Simulation summary

cubic TiRhCuSn in F$\bar{4}$3m
functional: BEEF-vdW
remark: without LO-TO splitting
highest zone-center phonon: 197 cm-1

monoclinic indium germanate, +2.4% shear strain between [100] and [010]
functional: PBEsol
remark: without LO-TO splitting
highest zone-center phonon: 979 cm-1

chalcostibite copper antimony disulfide, -2.4% uniaxial strain along [010]
functional: MACE-MPA-0 (machine-learned potential)
remark: without LO-TO splitting
highest zone-center phonon: 304 cm-1
lab value: CuSbS2 (chalcostibite, Pnma): highest zone-centre phonon 335 cm⁻¹ (film, Raman)

cubic Mg$_{2}$Ag$_{6}$B in Fm$\bar{3}$m
functional: HSE06
remark: without LO-TO splitting
highest zone-center phonon: 480 cm-1

β-silver cadmium iodide in I$\bar{4}$2m
functional: vdW-DF-cx
remark: without LO-TO splitting
highest zone-center phonon: 150 cm-1

hexagonal Hf$_{3}$In$_{3}$Al$_{2}$ in P$\bar{6}$2m
functional: PBEsol
remark: without LO-TO splitting
highest zone-center phonon: 297 cm-1

O1-nickel dioxide in P$\bar{3}$m1
functional: HSE06+D3
remark: without LO-TO splitting
highest zone-center phonon: 711 cm-1

tetragonal RbNaMg$_{2}$Sb$_{2}$ in P4mm
functional: PBEsol
remark: without LO-TO splitting
highest zone-center phonon: 268 cm-1